DD-RSH-CAM predicts that Al2CuAgTe4 (P-4m2, no. 115) has a bandgap calculated with the DD-RSH-CAM functional of 2.01 eV.
DD-RSH-CAM predicts that KAs4O6Cl (P6/mmm, no. 191) has a bandgap calculated with the DD-RSH-CAM functional of 5.85 eV.
DD-RSH-CAM predicts that UHg3Cl12 (P-31m, no. 162) has a bandgap calculated with the DD-RSH-CAM functional of 4.67 eV.
DD-RSH-CAM predicts that MgGa2Se4 (P-42m) has a bandgap calculated with the DD-RSH-CAM functional of 2.91 eV. Experimentally, MgGa2Se4 (defect chalcopyrite-like, tetragonal, I-4) has a band gap of 2.96 eV (powder, 300 K, UV-Vis-NIR diffuse reflectance).
DD-RSH-CAM predicts that PbVO3Cl (Pca21) has a bandgap calculated with the DD-RSH-CAM functional of 3.30 eV. Experimentally, PbVO3Cl (Pnma) has a band gap of 2.25 eV (powder, diffuse reflectance).
DD-RSH-CAM gives BiLiO3 (C2/m, no. 12) a bandgap calculated with the DD-RSH-CAM functional of 3.81 eV. In the lab, BiLiO3 (Pccn) shows an optical gap of 1.7 eV (diffuse reflectance).